With rev-vdW-DF2, we obtain for GeTe3 (space group P21/m) a density of states within about 0.2 eV of the Fermi level of 0.574 states/eV per atom.

With PET-OMat-S (machine-learned potential), we obtain for Fe₃GeZn₂ (space group R3̄m) a shear modulus (Hill average) of 52.81 GPa, a Young's modulus (Hill average) of 139.2 GPa, an elastic constant C11 of 199.3 GPa, an elastic constant C12 of 94.44 GPa, an elastic constant C13 of 87.41 GPa and an elastic constant C33 of 207.7 GPa.

Calculations on ordered Mg₀.₂₅Cd₀.₇₅S₀.₅Se₀.₅ (space group R3m) with DFT-HSE06 yield a calculated band gap of 0.96 eV.

Calculations on wurtzite HgSe with PET-OMat-S (machine-learned potential) yield an energy relative to the rocksalt structure of -149.8 meV/atom.

Calculations on Mn₃MoO₆ (space group R3̄) with DFT-PBEsol yield a largest spin moment on one atom of 3.730 μB.

With rVV10, we obtain for C₆H₈N₁₀O₁₀ (space group P1̄) ((001) biaxial strain, ε = +1%) an energy relative to the unstrained cell of 0.186 meV/atom and a mean in-plane stress, positive in tension of 0.285 GPa.

With rSCAN, we obtain for MgZnO2 (space group R-3m) a calculated smallest direct gap of 3.705 eV. Experiment gives MgZnO2 (alloy, P63mc) a band gap of 4.5 eV (film).

Calculations on wurtzite-stannite Cu₂Se₄SiZn ((010) in-plane biaxial strain of +2%, no out-of-plane cell relaxation) with DFT-HSE06 yield a calculated band gap of 1.55 eV. Experimentally, unstrained Cu2Se4SiZn (wurtz-stannite, Pmn21) has a band gap of 2.15 eV (indirect, E perpendicular to c, extrapolated to 0 K).

Calculations on C20H8N2S4 (space group P21) (at 1.5 GPa) with rev-vdW-DF2 (remark: doubtful) yield a hole mass (harmonic mean over directions) of 6.847 m_e.

Calculations on Pt2NiZn (space group I4/mmm) (no spin) with DFT-HSE06 yield a calculated band gap of 0.00 eV.

With DFT-r2SCAN, we obtain for Al₆AsN₄P (space group P3m1) (fixed Ga₆N₄PAs cell) a bulk modulus of 106 GPa.

With WC, we obtain for rock-salt MgSe (space group Fm-3m) (at 2 GPa) a volume of 19.7 Å³/atom.

With DFT-r2SCAN, we obtain for L12 Fe₃Ge a net moment of 1.96 μB/atom. As measured, it has a saturation moment per atom of 1.65 μB (cubic).

With DD-PBE0, we obtain for ordered NaIn₀.₅Al₀.₅S₂ (space group I4̄) (fixed Na₂InAlSe₄ cell) a calculated band gap of 3.90 eV.

Calculations on Cd3HgS2Te2 (space group Pmm2) with DFT-PBEsol yield a bulk modulus of 50 GPa.

Calculations on Pb₃STe₄Zn₂ (space group R3m) with AM05 (remark: doubtful: it includes the strain energy of another functional's geometry) yield an energy of formation of -0.24 eV/atom.

Calculations on RuI3 (space group R-3) with vdW-DF-cx yield a volume of 31.2 Å³/atom.

Calculations on CoCu₇ (space group P2/m) with PET-OMat-S (machine-learned potential) yield a volume of 11.7 Å³/atom.

Calculations on Cr₅Ir (space group P4/mmm) ((100) biaxial strain, ε = -3%) with PBEsol+DMFT yield a largest lasting moment of a d shell in the paramagnet of 0.895 μB, a largest instantaneous moment of a d shell of 2.232 μB and a mass enhancement of the quasiparticles of 1.575.

With DFT-r2SCAN, we obtain for AgSe₂Sm (space group R3̄m) (fixed NaSmSe₂ cell) a net moment of 1.26 μB/atom.

Calculations on Cl₂FI (space group P1̄) with rVV10 (remark: without LO-TO splitting) yield a top optical phonon of 480 cm-1.

With DFT-PBEsol, we obtain for AlBi₂O₆Ti (space group R3) a lattice constant a of 5.515 Å, a lattice constant c of 13.23 Å, a density of 8.421 g/cm³ and a mean distance to the nearest neighbour of 2.002 Å.

Calculations on NiAg6Al (space group P4/mmm) with DFT-r2SCAN yield an elastic constant C33 of 142.1 GPa, an elastic constant C44 of 52.63 GPa and a Poisson's ratio (Hill average) of 0.372.

Calculations on Al₅CoNi₃Pt (space group I4mm) with DFT-r2SCAN yield a density of states within about 0.4 eV of the Fermi level of 0.483 states/eV per atom and an energy relative to the P4mm order with 18% unlike pairs of 8.562 meV/atom.